DFT results

formula, symmetry, case, measured, method, theoretical band gap [eV]
Co3GaGe2, P6/mmm, -, -, HSE03, 0.00
C46H44N6Se2, P-1, -, -, rVV10, 0.77
Mn₃CoNi₁₂, #123, -, -, PBEsol+DMFT, 0.00
ScPd₂Al₃, #191, -, -, WC, 0.00
ordered Hf₀.₅Zr₀.₅Mo₂O₈, #12, +3% uniaxial strain along [100], -, DD-r2SCANH, 5.45
beta-InSe, -, -, band gap = 1.28 eV, HSE06+D3, 1.28
CrB-type VB, -, -, "band gap = 0 eV (metallic, no gap)", r2SCAN+rVV10, 0.00
ordered Hf₀.₂₅Zr₀.₂₅Ti₀.₅SSe, #12, at 4 GPa, -, HISS, 0.48
Nb3Si5C8, P3m1, -, -, HSE, 0.00
PdZrF6, R-3, at 4.5 GPa, -, PBEsol+SOC, 0.00
Ca4Cu8GaGeAs6, I-42m, -, -, HSE03, 0.00
SrY₂S₃, #164, started as P-3m1 (form 2), -, WC, 0.00
NaCl-type GaTe, -, at 6 GPa, "GaTe (monoclinic, C2/m) at ambient pressure: band gap = 1.7 eV", HSE, 0.00
arsenopyrite-type RhSb₂, -, +2.4% uniaxial strain along [100], -, mBJ, 0.00
ordered In₀.₅Ga₀.₅P₀.₇₅As₀.₂₅, #6, -, -, HSE, 0.91
Cu₄Si, #87, -, -, r2SCAN+D3(BJ)-ATM, 0.00
Ag₈In₃Sn, #160, +3% uniaxial strain along [0001], -, GGA-PBEsol, 0.00
Nb₂MoS₂Se₄, #156, +2.4% uniaxial strain along [11-20], -, PBEsol+DMFT, 0.00
δ-GaSe, -, "+2.4% uniaxial strain along [1-100], other dimensions held", "GaSe (P63mc): band gap = 3.5 eV (film, 1 layer, 77 K, scanning tunnelling spectroscopy)", HSE06+D3, 1.66
LaCu2BiO2Se2, Cmm2, -, -, GGA-PBEsol, 0.99
C2H12Ga2N2, P21/c, -, -, B3PW91, 6.44
MoTaS₂Se₂, #187, +1.6% biaxial strain in the (0001) plane, -, rev-vdW-DF2, 0.00
PtRuNiSi₃, #6, -, -, HSE, 0.00
ordered CdS₀.₂₅Se₀.₅Te₀.₂₅, #38, at 2 GPa, -, LC-ωPBE, 5.69